TiKPCl [R3m] by PBEsol → total magnetic moment per atom 0.25 μB per atom
In2MnSnTe4 [I-42m], -1.6% biaxial strain in the (001) plane by MACE-MPA-0 (machine-learned potential) → total energy per atom referenced to zero strain 1.202 meV/atom, average in-plane stress (tensile positive) -0.362 GPa
BaSrTi2O6 [I4mm], -2.4% biaxial strain in the (001) plane by PBEsol → computed E_g (direct) 1.893 eV; vs observed: BaSrTi2O6 (alloy, Pm-3m): smallest direct gap = 3.96 eV (film, optical transmittance)
NaAg4Cl5 [C2/m], on the lattice of NaAg4Br5 by GFN1-xTB (tight binding) (remark: doubtful) → orientationally averaged effective hole mass (harmonic average) 2.215 mₑ
Y4As2Se3 [P-6m2] by MACE-MPA-0+D3(BJ) (machine-learned potential) → min. optical phonon freq. at Γ (imag. as negative) -40.92 cm⁻¹
GeSi2O6 [C2], -2.4% uniaxial strain along [001] by PBEsol (remark: doubtful) → orientationally averaged effective hole mass (harmonic average) 3.208 mₑ
In2NiCo [P4/mmm] by r2SCAN → total magnetic moment per atom 0.31 μB per atom
ordered Ba0.5Ca0.5TiO3 [Amm2], (001) in-plane biaxial strain of -1% by LDA → electron effective mass m* 0.64 mₑ
molybdenum mononitride [P63/mmc], (0001) in-plane biaxial strain of +2%, no out-of-plane cell relaxation by LDA (VWN) → density of states within about 0.2 eV of the Fermi energy 0.430 states/eV per atom
Hf2SeSH4 [P4/mmm] by PET-MAD-S 1.6 (machine-learned potential) (remark: without LO-TO splitting) → top zone-centre optical mode 1440 cm⁻¹
ordered SnZr0.5Ti0.5O3 [Amm2] by SevenNet-l3i5 (machine-learned potential) → E_f -2.32 eV per atom
MnFeBr4, sheet, on the lattice of MnFeCl4 by PBEsol → computed electronic band gap 0.00 eV
Cr2Si [P-3m1], (11-20) in-plane biaxial strain of -2.4% by r2SCAN (remark: doubtful) → total magnetic moment per atom 0.66 μB per atom
rutile GeO2 [P42/mnm], -1.2% uniaxial strain along [001] by PET-OMAD-S (machine-learned potential) → total energy per atom referenced to zero strain 1.790 meV/atom, uniaxial tensile stress (negative in compression) -5.084 GPa
ordered LiTa0.5Nb0.5O3 [I4mm], (001) in-plane biaxial strain of +1.5% by BLYP → volume 13.3 Å^3/atom
D022-TiGa3 [I4/mmm], -0.8% biaxial strain in the (100) plane by PBEsol (remark: doubtful) → ε_⊥ (normal to the (100) plane) 0.581 %